First-principles data

compound, space group, case, theory, result, expt.
monoclinic ScBi3As4O16, P2, -, HSE06, cell volume per atom 12.5 Å^3/atom, -
hexagonal WTiGe2, P-6m2, -, optB88-vdW, electronic density of states near the Fermi level (within about 0.2 eV) 0.576 states/eV per atom; mean Fermi velocity ⟨vF⟩ 3.905 10⁵ m/s, -
hexagonal NaCuSe, P-6m2, -, vdW-DF, cell volume per atom 22.5 Å^3/atom, NaCuSe (P4/nmm): volume 19.11 Å³/atom (diffraction)
monoclinic Mg2Cd2Se3Te, Pm, -, PBEsol, calculated E_gap 1.02 eV, -
cubic Y2CuAu, Fm-3m, -, SCAN, cell volume per atom 21.6 Å^3/atom, -
rhombohedral PSeCl, R3m, -, HSE06+D3(BJ), calculated minimum direct energy gap 1.511 eV, -
rhombohedral Be2Cd3S3Se2, R3m, -, PBEsol, bulk modulus B0 62 GPa, -
Ta3ZrW2, P4/mmm, +3% uniaxial strain along [001], EAM (force field), energy relative to the unstrained structure 5.403 meV per atom; uniaxial stress σ (positive in tension) 3.067 GPa, -
cubic Sr6SnGeNF, F-43m, -, r2SCAN, cell volume per atom 27.6 Å^3/atom, -
orthorhombic Sc2AgGa3, Pmm2, at 12 GPa, r2SCAN, dilatation ΔV/V -10.10 %, -
tetragonal LaRhAl4Si2, P4/mmm, -, mBEEF, cell volume per atom 17.8 Å^3/atom, -
monoclinic In2Ti2O7, C2/m, -3% biaxial strain parallel to (001), HSE06, lattice constant a 6.272 Å; lattice constant b 8.800 Å; c-axis lattice parameter 5.352 Å; density 4.982 g/cm3; average distance from each atom to its closest neighbor 1.866 Å; minimum distance from O to its nearest neighbors 1.771 Å, -